Computed values

Calculations on pyrochlore Ti2La2O7 (+2% biaxial strain in the (110) plane) with HSEsol yield a computed minimum direct energy gap of 4.234 eV. When unstrained Ti2La2O7 (monoclinic perovskite, P21) is measured, the band gap is 3.8 eV.
Calculations on perovskite MnRbF3 in No. 221 (-1% biaxial strain in the (001) plane) with GGA-PBEsol yield a computed band gap of 2.55 eV.
Calculations on Ta2O5 in Cm with GLLB-SC yield a computed minimum direct energy gap of 5.611 eV. In experiments on Ta2O5 (Amm2), the band gap is 4.0 eV (powder, diffuse reflectance).
Calculations on a sheet of Mg2SnBr6 (+3% biaxial strain in its plane) with GGA-PBE yield an ionization energy of 6.61 eV.
With mBJ, we obtain for LiNbO3-type TiMnO3 (-3% biaxial strain in the (0001) plane) a magnetic moment of 0.00 μB per atom.
With revPBE, we obtain for Al4NiCo2Mn in No. 47 (Pmmm order) a magnetic moment of 0.11 μB per atom.
With r²SCAN, we obtain for Al2Ga5SbAs6 in No. 160 a computed band gap of 0.18 eV.
Calculations on HfZrO4 in Pmmn (+1% uniaxial strain along [010]) with PET-OMAD-S (machine-learned potential) yield an E(ε) − E(0) of 0.799 meV atom⁻¹ and a uniaxial stress σ (positive in tension) of 2.374 GPa.
Calculations on B4PN3 in No. 215 with GGA-PBE yield a K_0 of 278 GPa.
With GGA-PBE, we obtain for orthorhombic NiGe in No. 62 (+1.5% shear strain between [100] and [010]) an average nearest-neighbor distance ⟨d_NN⟩ of 2.355 Å, a shortest Ge–neighbor distance in the first coordination shell of 2.355 Å and a first-shell Ge bond distance (max.) of 2.524 Å.
Calculations on Ta3SbO10 in Pmm2 with GGA-PBEsol yield a lattice parameter a of 3.853 Å, a b of 3.853 Å, a unit-cell edge length c of 13.03 Å, a density of 7.080 g/cm³, an average nearest-neighbor distance ⟨d_NN⟩ of 1.933 Å and a shortest O–neighbor distance in the first coordination shell of 1.869 Å.
With LDA, we obtain for Ni5Sc in No. 191 a magnetic moment of 0.26 μB per atom.
With PET-OMat-S (machine-learned potential), we obtain for Zr3HfC3N in No. 160 a K_0 of 224 GPa.
Calculations on NbTaN2 in No. 12 (-1.5% biaxial strain in the (001) plane) with GGA-PBEsol yield a lattice parameter a of 12.00 Å, a b of 2.906 Å, a unit-cell edge length c of 5.144 Å, a density of 12.26 g/cm³, an average nearest-neighbor distance ⟨d_NN⟩ of 2.163 Å and a shortest N–neighbor distance in the first coordination shell of 2.155 Å.
Calculations on W2S3Se in No. 156 (+2% uniaxial strain along [11-20]) with LDA yield an atomic volume of 17.9 Å3/atom.
Calculations on ZnBa2N2 in No. 139 (-1% biaxial strain in the (100) plane) with MACE-MPA-0 (machine-learned potential) yield an E(ε) − E(0) of 1.588 meV atom⁻¹ and a mean in-plane stress (negative in compression) of -1.124 GPa.
Calculations on La3Ga2Al2Cl in Cm (+1.6% uniaxial strain along [010]) with GGA-PBEsol yield a DOS near E_F (about ±0.4 eV) of 0.436 states/eV per atom, an E(ε) − E(0) of 1.866 meV atom⁻¹ and a uniaxial stress σ (positive in tension) of 1.657 GPa.
Calculations on Ti2Ni in Fd-3m with GGA-PBEsol yield an atomic volume of 14.4 Å3/atom. In the lab, it shows a volume of 15.11 Å³/atom (diffraction).
With LDA, we obtain for CrMnCl3Br3 in R3 a magnetic moment of 0.00 μB per atom.
Calculations on HgCdI4 in No. 115 with r2SCANh yield a computed minimum direct energy gap of 2.439 eV.
With GGA-PBEsol, we obtain for a 2D sheet of Bi4SeTe5 a lattice parameter a of 4.302 Å, a b of 7.453 Å, an average nearest-neighbor distance ⟨d_NN⟩ of 3.054 Å, a vertical distance between the top and bottom atoms of 7.506 Å, a shortest Te–neighbor distance in the first coordination shell of 3.029 Å and a first-shell Te bond distance (max.) of 3.199 Å.
With LDA, we obtain for MnCdS2 in No. 12 (+2% biaxial strain in the (001) plane) a largest single-site spin moment (m_max) of 4.562 μ_B.
With GGA-PBEsol, we obtain for AgLi5O2S in No. 123 (+1.5% uniaxial strain along [100], other dimensions held) (remark: doubtful) a m_e* of 0.76 mₑ.
Calculations on CsCl-type AlRu (-1.2% uniaxial strain along [110]) with GGA-PBEsol yield an atomic volume of 13.3 Å3/atom. As measured, unstrained AlRu (Pm-3m) has a volume of 13.39 Å³/atom (diffraction).
With MS2, we obtain for marcasite FeS2 in No. 58 a m_e* of 0.83 mₑ.
With vdW-DF, we obtain for CoFeSi4 in No. 166 (+2.4% uniaxial strain along [1-100]) an atomic volume of 13.7 Å3/atom.
With GFN1-xTB (tight binding), we obtain for GeSi4C5 in I-4m2 an elastic stiffness coefficient c33 of 319.5 GPa, an elastic stiffness coefficient c44 of 167.4 GPa, a Poisson's ratio (Voigt–Reuss–Hill average) of 0.226, an empirically predicted hardness H_V of 19.89 GPa, a longitudinal wave speed c_L in a polycrystal of 10.24 km/s and a transverse elastic wave velocity in the polycrystal of 6.091 km/s.
With RPBE+D3, we obtain for zinc-blende CdS (+3% biaxial strain in the (111) plane, other dimensions held) a computed band gap of 1.02 eV. As measured, unstrained CdS (zincblende, F-43m) has a band gap of 2.4 eV (300 K, direct).
Calculations on cubic CsPbBr3 in Pm-3m with GW (G₀W₀@LDA) yield a computed minimum direct energy gap of 2.482 eV.
With GGA-PBEsol, we obtain for InVC2 in P63mc a m_e* of 0.79 mₑ.
Calculations on Sc2YN3 in No. 164 (-1.6% uniaxial strain along [1-100]) with PET-OMAD-S+D3(BJ) (machine-learned potential) yield an atomic volume of 11.8 Å3/atom.
With GGA-PBEsol, we obtain for rhombohedral AlLaO3 (+3% biaxial strain in the (11-20) plane) a hole effective mass (harmonic mean over directions) of 1.313 mₑ, an E(ε) − E(0) of 21.55 meV atom⁻¹ and a mean in-plane stress (negative in compression) of 10.81 GPa.